DFT results

1. kesterite copper zinc tin selenide: r²SCANh (remark: doubtful) theoretical largest gap near E_F 0.640 eV; vs observed: band gap = 1.0 eV